DFT results

With hybrid DFT (HSE06), we obtain for Nb3Al5 (space group Pmmm) (remark: doubtful: it includes the strain energy of another functional's geometry) a ΔH$_{f}$ of -0.39 eV atom⁻¹.

With DFT (PBEsol), we obtain for In$_{3}$P$_{2}$As (space group C222, No. 21) a ΔH$_{f}$ of -0.20 eV atom⁻¹.

With DFT (r2SCAN), we obtain for Sn$_{4}$Si$_{3}$C (space group P3m1, No. 156) (+1.5% biaxial strain parallel to (0001)) a volume of 25.0 Å³/atom.

With MS2, we obtain for Ag$_{2}$Pt$_{3}$Sr (space group P6/mmm, No. 191) a calculated E$_{g}$ of 0.00 eV.

Calculations on Ti2AlN (space group R3m) with DFT (PBEsol) yield a ΔH$_{f}$ of -1.27 eV atom⁻¹.

Calculations on Cd$_{3}$SrC$_{4}$N$_{8}$ (space group R$\bar{3}$m, No. 166) with DD-r2SCANH yield a calculated E$_{g}$ of 4.45 eV.

Calculations on GaS (space group R3m) with DFT-LDA yield a volume of 20.6 Å³/atom. As measured, GaS (P63/mmc) has a volume of 21.57 Å³/atom (diffraction).

With r2SCAN+D3(BJ), we obtain for PF3 (space group Ama2) (at 0.5 GPa) a lowest zone-center optical phonon frequency (negative if imaginary) of 45.98 cm-1.

Calculations on CoLaP (space group I4$_{1}$md, No. 109) (+0.8% biaxial strain parallel to (001)) with r2SCAN+SOC yield a volume of 19.0 Å³/atom.

Calculations on NiSb$_{2}$ (space group Fm$\bar{3}$m, No. 225) with optB88-vdW yield an average DOS within approximately ±0.2 eV of the Fermi level of 0.378 states/eV per atom, an average electron speed at the Fermi level of 5.792 10⁵ m/s, a Hill shear modulus of 16.59 GPa, a VRH-averaged elastic modulus E of 46.70 GPa, an elastic stiffness constant C$_{11}$ of 149.7 GPa and an elastic stiffness constant C$_{12}$ of 51.09 GPa.

Calculations on Al$_{3}$InP$_{2}$Sb$_{2}$ (space group Cm, No. 8) (-2% biaxial strain parallel to (001)) with GW (G0W0 from r2SCAN) yield a calculated direct band gap of 1.801 eV.

With PBEsol+D3, we obtain for Al$_{2}$GaPAs$_{2}$ (space group P3m1, No. 156) (+1.2% biaxial strain parallel to (0001)) a volume of 22.2 Å³/atom.

Calculations on Al$_{2}$GaYN$_{4}$ (space group Pmm2, No. 25) with hybrid DFT (HSE06) yield a speed of sound (shear waves, polycrystal) of 3.889 km/s and a θ$_{D}$ from the mean sound velocity of 562.4 K.

Calculations on PtLaSb (space group P6$_{3}$mc, No. 186) with N12 yield a volume of 24.1 Å³/atom.

With r2SCAN+SOC, we obtain for BAl4As4Sb (space group I-4m2) (+1.5% shear strain between [100] and [001]) a calculated E$_{g}$ of 0.48 eV.

With hybrid DFT (HSE06), we obtain for Ni$_{2}$Gd$_{2}$GeSi (space group P$\bar{6}$m2, No. 187) an average DOS within approximately ±0.2 eV of the Fermi level of 0.458 states/eV per atom, a spin polarization ratio near the Fermi energy of -49.90 % and a highest spin moment of any atom of 7.090 μB.

With HSEsol, we obtain for In$_{3}$Pd$_{2}$Mg (space group P6/mmm, No. 191) a lowest zone-center optical phonon frequency (negative if imaginary) of -55.35 cm-1.

With TM, we obtain for CuScBaTe$_{3}$ (space group P2$_{1}$/m, No. 11) (remark: doubtful: it includes the strain energy of another functional's geometry) a ΔH$_{f}$ of -1.19 eV atom⁻¹.

With DFT-LDA, we obtain for Sb$_{4}$Al$_{4}$NAs$_{7}$ (space group R3m, No. 160) a volume of 24.6 Å³/atom.

Calculations on PdIrHfSc (space group F$\bar{4}$3m, No. 216) with BLYP+SOC yield a volume of 18.5 Å³/atom.

With revTPSS, we obtain for B$_{3}$N$_{2}$P (space group C222, No. 21) a volume of 7.8 Å³/atom.

Calculations on TiCdTeO$_{6}$ (space group P312, No. 149) with DFT (r2SCAN) yield a calculated E$_{g}$ of 2.63 eV.

With DFT (PBEsol), we obtain for layered MoLiO$_{2}$ (space group R$\bar{3}$m, No. 166) an average DOS within approximately ±0.4 eV of the Fermi level of 0.241 states/eV per atom.

Calculations on TlMgGaI2Br4 (space group C2) with PET-OMAD-S+D3(BJ) (machine-learned potential) yield a lowest zone-center optical phonon frequency (negative if imaginary) of 26.67 cm-1.